Calculations on neutral H(i) in Cu2HgO4 in No. 141 (28-atom host supercell) with DFT-PBEsol yield a calculated widest gap near the Fermi level of 0.329 eV and a calculated gap between filled and empty levels of 0.000 eV. Calculations on W(V) in cubic ZrV2O7 in No. 205 (1/8 substitution) with SCAN0 yield a calculated widest gap near the Fermi level of 2.889 eV and a largest spin moment on one atom of 0.783 μB. Measurements on undoped ZrV2O7 (Pa-3) find an optical gap of 2.05 eV (ceramic, 298 K, UV-vis absorption). Calculations on ScIn4GaN6 in P3 with DD-RSH-CAM yield a calculated widest gap near the Fermi level of 2.041 eV and a calculated gap between filled and empty levels of 2.041 eV. With optB88-vdW, we obtain for Au(Ta) in LaTaO4 in No. 36 (1/4 substitution) a calculated widest gap near the Fermi level of 1.388 eV and a calculated gap between filled and empty levels of 1.388 eV. Calculations on In substituting for Mg (site 1 of 2) in MgCdTe2 in R3m (1 in 8) with DFT-r2SCAN yield a calculated widest gap near the Fermi level of 1.093 eV and a calculated gap between filled and empty levels of 0.000 eV. Calculations on As(O) (site 3 of 4) in Bi2GeO5 in No. 8 (1/20 substitution) with DFT-r2SCAN (remark: doubtful) yield a calculated widest gap near the Fermi level of 0.696 eV. When Bi2GeO5 (orthorhombic, Cmc21) is measured, the optical gap is 3.35 eV (powder, nanostructure, from absorption edge near 370 nm, nanosheet microflowers, UV-vis diffuse reflectance). Calculations on Au(Hg) in MgHgZnS3 in No. 5 (1/5 substitution) with MN15 (remark: doubtful) yield a calculated widest gap near the Fermi level of 2.380 eV. With DD-r2SCANH, we obtain for Ba(Hf) in hafnon (HfSiO4) (1/8 substitution) a calculated widest gap near the Fermi level of 6.127 eV, a calculated gap between filled and empty levels of 1.433 eV, a net spin moment of the cell of 2 μB and a largest spin moment on one atom of 0.267 μB. In the lab, undoped HfSiO4 (amorphous) shows a band gap of 6.0 eV. With DFT-HSE06, we obtain for Sn(Al) (site 1 of 3) in GaAlPSb in No. 6 (1/12 substitution) a calculated widest gap near the Fermi level of 0.565 eV and a calculated gap between filled and empty levels of 0.000 eV. Calculations on S(O) in delafossite YCuO2 in No. 166 (1/26 substitution) with DFT-r2SCAN yield a calculated widest gap near the Fermi level of 2.902 eV and a calculated gap between filled and empty levels of 2.902 eV. In the lab, undoped YCuO2 (phase not stated) shows an optical gap of 3.5 eV. With MS0, we obtain for Lu substituting for La in LaInOSe2 in Aem2 (1 in 8) a calculated widest gap near the Fermi level of 1.400 eV and a calculated gap between filled and empty levels of 1.400 eV. With GW (G0W0@r2SCAN), we obtain for Si(O) in cubic BaZrO3 (Si doping level: 8.33%) (remark: doubtful) a calculated widest gap near the Fermi level of 1.605 eV. Experiment gives undoped BaZrO3 (Pm-3m) a band gap of 4.97 eV (powder, 295 K, diffuse reflectance). With DFT (LDA), we obtain for neutral V(Pb) (site 1 of 3) in Pb4S3Te in No. 38 (32-atom host supercell) a calculated widest gap near the Fermi level of 0.485 eV and a calculated gap between filled and empty levels of 0.000 eV. With r2SCAN-L, we obtain for Na substituting for Ga in chalcopyrite AgGaSe2 in I-42d (1 in 10) a calculated widest gap near the Fermi level of 0.738 eV and a calculated gap between filled and empty levels of 0.000 eV. When undoped AgGaSe2 (I-42d) is measured, the band gap is 1.83 eV (direct). Calculations on P substituting for Ge in Ni2GeO4 in Fd-3m (1 in 8) with DFT-HSE06 (remark: doubtful: the moment doesn't fit the electron count, so bands are partly filled on this k-mesh) yield a calculated widest gap near the Fermi level of 3.714 eV, a calculated gap between filled and empty levels of 0.000 eV, a net spin moment of the cell of 31.25 μB and a largest spin moment on one atom of 1.720 μB. Calculations on Bi(Se) in AlSeI in No. 12 (1/12 substitution) with DSH (remark: doubtful) yield a calculated widest gap near the Fermi level of 2.044 eV. With BLYP+D3(BJ), we obtain for neutral V(As) in KAsS3 in No. 4 (30-atom host supercell) a calculated widest gap near the Fermi level of 0.625 eV and a calculated gap between filled and empty levels of 0.199 eV. Calculations on Te(I) (site 2 of 2) in I in No. 63 (1/32 substitution) with MN15 (remark: doubtful) yield a calculated widest gap near the Fermi level of 2.522 eV and a calculated gap between filled and empty levels of 2.522 eV. When undoped I2 (orthorhombic) is measured, the band gap is 1.3 eV (approximate value). Calculations on neutral Mg(i) in MgCd2SnO4 in No. 38 (32-atom host supercell) with HSE06+D3(BJ) (remark: doubtful: a label or description may not fit the structure that was computed) yield a calculated widest gap near the Fermi level of 0.591 eV. Calculations on Cl(I) (site 1 of 2) in Ba4PbSeI2 in No. 10 (1/8 substitution) with DFT-HSE06 yield a calculated widest gap near the Fermi level of 0.255 eV and a calculated gap between filled and empty levels of 0.255 eV. Calculations on NbSi15N16O8 in No. 1 with DFT-r2SCAN (remark: doubtful: the cell isn't fully relaxed) yield a calculated widest gap near the Fermi level of 2.706 eV and a calculated gap between filled and empty levels of 0.999 eV. With r2SCAN+rVV10, we obtain for Au substituting for B in chalcopyrite CuBSe2 in I-42d (1 in 10) a calculated widest gap near the Fermi level of 1.687 eV and a calculated gap between filled and empty levels of 0.000 eV. Calculations on Cd substituting for In in wurtzite InAs in P63mc (1 in 18) with DFT-HSE06 yield a calculated widest gap near the Fermi level of 0.375 eV and a calculated gap between filled and empty levels of 0.000 eV. In the lab, InAs (wurtzite, P63mc) shows a band gap of 0.48 eV (nanostructure, 10 K, polarized photocurrent spectroscopy). Calculations on In substituting for Mn in CsLaMnCl6 in P312 (1 in 6) with DFT-HSE06 yield a calculated widest gap near the Fermi level of 2.071 eV, a calculated gap between filled and empty levels of 1.128 eV, a net spin moment of the cell of 26 μB and a largest spin moment on one atom of 4.632 μB. Calculations on neutral V(O) (site 1 of 2) in Sc2PbZrO6 in No. 146 (30-atom host supercell) with DFT-HSE06 yield a calculated widest gap near the Fermi level of 1.988 eV and a calculated gap between filled and empty levels of 1.688 eV. Calculations on I(At) in BiSAt in No. 11 (1/8 substitution) with r2SCAN+D4 yield a calculated widest gap near the Fermi level of 1.633 eV and a calculated gap between filled and empty levels of 1.633 eV. With DFT-HSE06, we obtain for neutral P(In) (site 1 of 3) in In7AlP8 in No. 42 (32-atom host supercell) a calculated widest gap near the Fermi level of 0.278 eV, a calculated gap between filled and empty levels of 0.179 eV, a net spin moment of the cell of 0.000 μB and a largest spin moment on one atom of 0.000 μB. With DFT-HSE06, we obtain for SrCaMnO4 in I4mm a calculated widest gap near the Fermi level of 2.484 eV, a calculated gap between filled and empty levels of 2.484 eV and a largest spin moment on one atom of 2.674 μB. With PBE0, we obtain for CsAuTeSe2 in No. 15 a calculated widest gap near the Fermi level of 2.641 eV and a calculated gap between filled and empty levels of 2.641 eV. Calculations on AgCd2GaTe4 in I-42m with optB88-vdW yield a calculated widest gap near the Fermi level of 0.361 eV and a calculated gap between filled and empty levels of 0.361 eV. With DFT-HSE06, we obtain for Ge substituting for Ga in GaAl2BAs4 in Pmm2 (1 in 4) a calculated widest gap near the Fermi level of 0.733 eV and a calculated gap between filled and empty levels of 0.000 eV. Calculations on neutral V(Pt) (8-fold site) in Nb4Pt5Sn5 in No. 82 (28-atom host supercell) with DFT-HSE06 yield a calculated widest gap near the Fermi level of 0.865 eV and a calculated gap between filled and empty levels of 0.865 eV.